perovskite SnBaO₃ by r2SCANh -> aggregate shear modulus 106 GPa, orientation-averaged Young's modulus 262 GPa, orientation-averaged Poisson's ratio 0.236, c11 304 GPa, c12 96.2 GPa, c13 96.2 GPa [experiment: shear modulus 99.9 GPa (ceramic, 298 K, 95% dense), Young's modulus 244 GPa (cubic, ceramic, 298 K, about 95% dense), Poisson's ratio 0.22 (cubic, ceramic)]
mullite-type Fe₄Bi₂O₉ by r2SCAN0 -> calculated band gap 5.1 eV [experiment: optical gap 2.13 eV (mullite-type, powder, direct transition, calcined above 873 K, diffuse reflectance)]
2H-WSe₂ (P6₃/mmc) by B3LYP (remark: it relaxed far from the starting structure) -> lattice parameter along the a axis 3.361 angstrom, length of lattice vector c 22.481 angstrom [experiment: a = 3.282, c = 12.96 Å (2H hexagonal, quoted from earlier work)]
MnPd (Pm-3m) by r2SCAN+D3 -> mean atomic volume 14 Å3/atom [experiment: volume 15.63 Å³/atom (diffraction)]